{"formula": "half-Heusler LuNiSb", "xc": "AM05", "computed E_g (direct) [eV]": 1.290}
{"formula": "w-BN", "sg": "P63mc", "xc": "HSE06 hybrid DFT", "computed E_g (direct) [eV]": 9.985, "observed": "BN (hexagonal (layered), P63/mmc): smallest direct gap = 6.42 eV (film, 300 K, photocurrent excitation spectroscopy)"}
{"formula": "AuCs", "sg": "Pm-3m", "case": "-3.6% uniaxial strain parallel to [001]", "xc": "DFT (PBE)", "computed E_g (direct) [eV]": 1.306}
{"formula": "antifluorite Li2Te", "case": "at p = 1.5 GPa", "xc": "WC", "computed E_g (direct) [eV]": 3.275}
{"formula": "CuS2Sc", "sg": "P3m1", "case": "+1.6% uniaxial strain parallel to [0001]", "xc": "GW (G₀W₀@PBE)", "computed E_g (direct) [eV]": 2.526, "observed": "unstrained CuS2Sc (P3m1): smallest direct gap = 2.3 eV (optical absorption)"}
{"formula": "half-Heusler NiSiTi", "case": "at p = 5 GPa", "xc": "BLYP", "computed E_g (direct) [eV]": 1.335}
{"formula": "antifluorite Li2O", "case": "at p = 9 GPa", "xc": "GLLB-SC", "computed E_g (direct) [eV]": 9.913}
{"formula": "marcasite-type FeSe2", "sg": "Pnnm", "case": "at 6 GPa", "xc": "HSE06 hybrid DFT", "computed E_g (direct) [eV]": 2.109}
{"formula": "GaN3ScY", "sg": "P3m1", "xc": "rSCAN", "computed E_g (direct) [eV]": 2.218}
{"formula": "SSr", "sg": "Fm-3m", "case": "keeping the BaS lattice", "xc": "HSE06 hybrid DFT", "computed E_g (direct) [eV]": 3.878, "observed": "unstrained SSr (NaCl structure, Fm-3m): smallest direct gap = 4.83 eV (2 K, at X)"}
{"formula": "alpha-B", "sg": "R-3m", "case": "at p = 7.5 GPa", "xc": "HSE06@PBE", "computed E_g (direct) [eV]": 2.114, "observed": "B (amorphous): smallest direct gap = 2.08 eV (298 K, onset of direct absorption, tentative assignment, 0.37 um film, optical absorption)"}
{"formula": "CNNaO", "sg": "R3m", "case": "(0001) plane strained biaxially by +1.2%", "xc": "DFT-LDA", "computed E_g (direct) [eV]": 4.467}
{"formula": "C2Ca", "sg": "I4/mmm", "case": "at p = 10 GPa", "xc": "HSE06@PBE", "computed E_g (direct) [eV]": 3.254}
{"formula": "zinc-blende SeZn", "sg": "F-43m", "case": "(001) plane strained biaxially by +1.5%", "xc": "PBE0@PBE", "computed E_g (direct) [eV]": 2.985, "observed": "unstrained SeZn (cubic, F-43m): band gap = 2.67 eV (300 K)"}
{"formula": "FeNbSb", "sg": "F-43m", "case": "at p = 12 GPa", "xc": "GW (G₀W₀@PBE)", "computed E_g (direct) [eV]": 1.005}
{"formula": "wurtzite GeSi", "case": "(0001) plane strained biaxially by -0.8%", "xc": "HSE06@PBE", "computed E_g (direct) [eV]": 1.228}
{"formula": "clausthalite (PbSe)", "xc": "HSE06@PBE", "computed E_g (direct) [eV]": 0.529, "observed": "smallest direct gap = 0.29 eV (rocksalt, 300 K)"}
{"formula": "AsB2N", "sg": "P-4m2", "case": "(001) plane strained biaxially by +1%", "xc": "HSE06 hybrid DFT", "computed E_g (direct) [eV]": 0.811}
{"formula": "AlGa2N3", "sg": "I-4m2", "case": "keeping the In2AlN3 lattice", "xc": "GW (G₀W₀@PBE)", "computed E_g (direct) [eV]": 1.875, "observed": "AlGa2N3 (alloy, P63mc): band gap = 4.09 eV (film, photoluminescence peak)"}
{"formula": "HgH2", "sg": "P42/mnm", "xc": "HSE03", "computed E_g (direct) [eV]": 3.545}
{"formula": "calcite-type BGaO3", "sg": "R-3c", "xc": "PBE0@PBE", "computed E_g (direct) [eV]": 6.819}
{"formula": "hexagonal SZn", "xc": "GW (G₀W₀@LDA)", "computed E_g (direct) [eV]": 3.468, "observed": "band gap = 3.91 eV (2H, 2 K, gap at Gamma)"}
{"formula": "InAlP2", "sg": "P-4m2", "case": "-0.8% uniaxial strain along [110]", "xc": "GLLB-SC", "computed E_g (direct) [eV]": 2.849, "observed": "Al0.5In0.5P (alloy, F-43m): smallest direct gap = 2.69 eV (film, 5 K)"}
{"formula": "niningerite (MgS)", "case": "(001) plane strained biaxially by +1%", "xc": "GW (G₀W₀@PBE)", "computed E_g (direct) [eV]": 5.122}
{"formula": "zinc-blende BeS", "sg": "F-43m", "xc": "HSE06 hybrid DFT", "computed E_g (direct) [eV]": 6.833}
{"formula": "β-Li3Sb", "case": "(001) plane strained biaxially by +0.8%", "xc": "PBEsol+D3(BJ)", "computed E_g (direct) [eV]": 2.739, "observed": "Li3Sb (Fm-3m): smallest direct gap = 3.1 eV (film, optical)"}
{"formula": "HfSiC2", "sg": "R3m", "case": "+1% biaxial strain in the (0001) plane, other dimensions held", "xc": "DFT (PBEsol)", "computed E_g (direct) [eV]": 1.237}
{"formula": "Al2PSb", "sg": "R3m", "xc": "r2SCAN meta-GGA", "computed E_g (direct) [eV]": 0.837}
{"formula": "SnHgS2", "sg": "P-4m2", "xc": "HSEsol", "computed E_g (direct) [eV]": 1.110}
{"formula": "MgO2Zn", "sg": "P4/mmm", "xc": "HSE06 hybrid DFT", "computed E_g (direct) [eV]": 4.651, "observed": "MgO2Zn (alloy, P63mc): band gap = 4.5 eV (film)"}
{"formula": "AlGaN2", "sg": "P4/mmm", "case": "-1% uniaxial strain parallel to [001]", "xc": "DFT-LDA", "computed E_g (direct) [eV]": 2.117}
{"formula": "diamond (C)", "xc": "RPBE", "computed E_g (direct) [eV]": 5.554, "observed": "smallest direct gap = 7.3 eV (diamond, Γ25'v to Γ15c)"}